First-principles data

VCrFeSi (space group No. 216) / r²SCAN (remark: doubtful) / lowest ω$_{opt}$(Γ) (< 0 if imaginary) 251.6 cm^-1
LuScPd$_2$ (space group No. 71) / r²SCAN / density of states within about 0.4 eV of the Fermi energy 0.582 states/eV per atom
CaSn$_2$O$_4$ (space group No. 74) / r²SCAN / lattice parameter along the a axis 6.242 Å / lattice parameter b 7.549 Å / lattice parameter c 9.139 Å
CdZnO2 (space group Pna21), (100) surface, 5.9 Å film / r²SCAN / theoretical smallest direct gap 1.100 eV
Ti13Ni2 (space group P-1) / EAM (force field) (remark: without LO-TO splitting) / highest-frequency Γ mode without LO–TO splitting 301 cm^-1
BaScAgS$_2$Se (space group No. 63) / r²SCAN / directional harmonic mean hole mass ⟨1/m$_h$*⟩⁻¹ 0.586 mₑ
IrNi$_2$CuAl$_4$ (space group No. 25), gold-for-nickel substitution (Au$_{\mathrm{Ni}}$) (site 2 of 4), doped with 25% gold / PBEsol / density of states within about 0.4 eV of the Fermi energy 0.297 states/eV per atom
Pb$_2$AlTaO$_6$ (space group No. 225) / HSE06 / theoretical largest energy gap near the Fermi level 3.757 eV / theoretical HOMO-LUMO gap 3.757 eV
Ba$_2$Pt$_6$BGe (space group No. 166), sulfur-for-boron substitution (S$_{\mathrm{B}}$), sublattice concentration 1/4 / PBEsol / lattice parameter c 17.93 Å / mean dopant–neighbour distance over the 6 closest atoms 2.363 Å / lattice volume change on a per-atom basis 1.437 %
ZrTa3Al2C2 (space group P3m1), (11-20) surface, 4.7 Å film / HISS (remark: doubtful: it includes the strain energy of another functional's geometry) / surface energy γ 2.8 J/m²
Te2PtS6 (space group C2/m) / r²SCAN / theoretical E$_{gap}$ 0.9 eV
Zr$_6$RhSb$_2$ (space group No. 157), neutral antimony monovacancy (V$_{\mathrm{Sb}}$), 27 atoms per supercell, pure elements as reference / r²SCAN / formation energy 4.6 eV
YbNi4As2 (space group P42/mnm) / r²SCAN / lattice parameter along the a axis 7.209 Å / lattice parameter c 3.700 Å / calculated density 9.630 g/cm3 / ⟨d$_{NN}$⟩ 2.439 Å / min. internuclear distance 2.369 Å; vs experimental value: a = 7.204, c = 3.751 Å (powder X-ray diffraction)
Ti4Co3IrGe4 (space group Pm) / r²SCAN / mean Ir–neighbor distance (12 nearest neighbors) 2.715 Å / mean Co–neighbor distance (12 nearest neighbors) 2.672 Å
SiTe (space group No. 166), freestanding sheet, 3-layer stack / rVV10 / density of states within about 0.2 eV of the Fermi energy 0.127 states/eV per atom
Si2Te3, neutral Te-on-Si antisite (4-fold site) in a sheet, 30-atom cell, Si-rich / r²SCAN (remark: doubtful) / formation energy 1.4 eV
Sc4ZrTi3Co8 (space group Pm-3m) / PBEsol+DMFT / theoretical E$_{gap}$ 0.0 eV
Sr3Al3Ge2NbO14 (space group P321) / SevenNet-0 (machine-learned potential) / volume per atom 14 A^3/atom
B$_{10}$N$_8$AsP (space group No. 21) / HSE06 / enthalpy of formation -0.7 eV atom⁻¹
PtTa2Se6 (space group C2/m) / mBEEF / density of states within about 0.2 eV of the Fermi energy 0.149 states/eV per atom
MoZnInF$_6$ (space group No. 149), neutral native zinc interstitial (Zn$_{\mathrm{i}}$), 27-atom simulation cell / r²SCAN / theoretical largest energy gap near the Fermi level 2.237 eV / theoretical HOMO-LUMO gap 2.237 eV
SnZnSeTe, neutral tin-on-zinc antisite defect (Sn$_{\mathrm{Zn}}$) in a sheet, 36 atoms per supercell, pure elements as reference / HSE06 (remark: doubtful: it includes the strain energy of another functional's geometry) / formation energy 1.2 eV
VMoRu(100) slab (space group No. 129), 4.5 Å thick / BEEF-vdW / theoretical E$_{gap}$ 0.0 eV
BeZn$_3$Se$_4$ (space group No. 215) / DD-r2SCANH / theoretical largest energy gap near the Fermi level 3.460 eV / theoretical HOMO-LUMO gap 3.460 eV
Mg5Bi (space group R32), (10-10) surface, 6.4 Å film / PBEsol / WF 3.5 eV
AlBN$_2$(010) slab (space group No. 7), 11.3 Å thick / LDA (remark: doubtful: it includes the strain energy of another functional's geometry) / surface energy γ 2.7 J/m²
Sc3BC3, (110) film, about 12 Å thick (on the ordered crystal's own axes), with Hf for the outermost Sc / HSE06 / WF 3.5 eV
HfZrV$_4$ (space group No. 216), neutral vanadium monovacancy (v$_{\mathrm{V}}$), 24-atom simulation cell / HSE06 / density of states within about 0.4 eV of the Fermi energy 1.347 states/eV per atom
Hf$_2$ZrTaFe$_8$ (space group No. 156) / SevenNet-0 (machine-learned potential) / c$_{44}$ 47.18 GPa / Poisson's ratio (Hill) 0.344
Gd$_2$Ge$_2$O$_7$ (space group No. 12), neutral oxygen monovacancy (V$_{\mathrm{O}}$) (site 3 of 3), 33-atom simulation cell / PBEsol / largest displacement magnitude among host-lattice atoms 0.875 Å
YAlC (space group No. 63), germanium-for-aluminum substitution (Ge$_{\mathrm{Al}}$), sublattice concentration 1/12 / SevenNet-0 (machine-learned potential) / ΔE$_{sub}$ 0.3 eV
Ta3Al (space group Cmcm) / EAM (force field) (remark: doubtful: it relaxed to a cell whose proportions differ from the given one's by over 8%) / volume per atom 18 A^3/atom